Computed values

At the r²SCAN level, ScPtBi [P4/nmm] shows a volume of 23.2 Å³/atom.
At the HSE level, KLiSi2O5 [P21] shows a volume of 13.3 Å³/atom. As measured, it has a volume of 12.99 Å³/atom (150 K, diffraction).
According to r²SCAN, tetragonal magnesium cadmium zinc telluride (MgCdZn2Te4) [I-4] has a volume of 31.4 Å³/atom.
At the r²SCAN level, MnGa3 [Pm-3m] shows a volume of 15.7 Å³/atom.
According to r²SCAN, monoclinic C1 Er2 Fe2 Ge2 [C2/m] has a volume of 16.1 Å³/atom.
At the r²SCAN level, Ba2ZnWO6 [Fm-3m] shows a volume of 13.4 Å³/atom. In the lab, it shows a volume of 13.37 Å³/atom (diffraction).
According to r²SCAN, ilmenite NaBiO3 has a volume of 14.3 Å³/atom. In experiments on it, the volume is 14.30 Å³/atom (diffraction).
At the r²SCAN level, rhombohedral As1 Be1 Li1 O4 [R3] shows a volume of 10.6 Å³/atom.
At the GGA-PBEsol level, Fe5Ni2 [C2/m] shows a volume of 10.4 Å³/atom.
At the r2SCAN+rVV10 level, tetragonal copper gold niobium telluride (CuAu2NbTe4) [P-42m] shows a volume of 28.4 Å³/atom.
At the r²SCAN level, cubic La-Bi compound LaBi [Fm-3m] shows a volume of 37.0 Å³/atom.
According to GGA-PBEsol, hexagonal gadolinium iron iodide (Gd2Fe2I) [P63/mmc] has a volume of 22.4 Å³/atom.
At the HSE06+D3 level, triclinic KC4H4O5N2SF·H2O [P-1] shows a volume of 10.4 Å³/atom. In experiments on KC4H4O5N2SF·H2O (P-1), the volume is 10.62 Å³/atom (diffraction).
At the r2SCAN+U level, triclinic strontium vanadium oxide (SrV4O10) [P-1] shows a volume of 12.8 Å³/atom.
According to r2SCAN+rVV10, monoclinic La-Ni-Ga compound La2NiGa [P21/m] has a volume of 24.6 Å³/atom.
At the r²SCAN level, tetragonal As2 Ba1 Ge1 Zn4 [P4/mmm] shows a volume of 21.0 Å³/atom.
At the r²SCAN level, tetragonal strontium zirconium nitride (SrZrN2) [I41/amd] shows a volume of 14.8 Å³/atom.
At the r²SCAN level, tetragonal indium tin telluride (InSn3Te4) [P4/mmm] shows a volume of 31.8 Å³/atom.
At the r²SCAN level, orthorhombic lutetium manganese germanide (Lu3Mn4Ge4) [Immm] shows a volume of 18.1 Å³/atom.
At the r²SCAN level, K2NaAlO3 [P-1] shows a volume of 15.3 Å³/atom.
According to HSE, rhombohedral barium nickel oxide (Ba3NiO4) [R-3c] has a volume of 18.4 Å³/atom.
At the r²SCAN level, orthorhombic cobalt platinum oxide (CoPt3O6) [Cmmm] shows a volume of 11.1 Å³/atom.
At the r2SCAN+rVV10 level, AgCuZnGeTe4 [I-4] shows a volume of 28.4 Å³/atom.
At the r²SCAN level, YPt2Si [Pnma] shows a volume of 17.4 Å³/atom.
At the r²SCAN level, cubic copper hafnium selenide (Cu3HfSe4) [P-43m] shows a volume of 23.0 Å³/atom.
At the r²SCAN level, orthorhombic La-In-Ga compound La2InGa2 [Cmmm] shows a volume of 26.5 Å³/atom.
According to r²SCAN, monoclinic lead oxide (Pb2O3) [P21/c] has a volume of 15.7 Å³/atom. In the lab, it shows a volume of 15.28 Å³/atom (diffraction).
At the r²SCAN level, D023 HfAl3 shows a volume of 16.8 Å³/atom.
At the r²SCAN level, tetragonal Y-Hf-Ni compound YHfNi [P4/nmm] shows a volume of 21.5 Å³/atom.
At the r²SCAN level, tetragonal praseodymium palladium phosphide (PrPd2P2) [I4/mmm] shows a volume of 17.3 Å³/atom.
According to r²SCAN, orthorhombic titanium tungsten boride (TiWB2) [Amm2] has a volume of 10.2 Å³/atom.
At the r2SCAN+rVV10 level, monoclinic As2 Na8 Se1 [C2/m] shows a volume of 24.1 Å³/atom.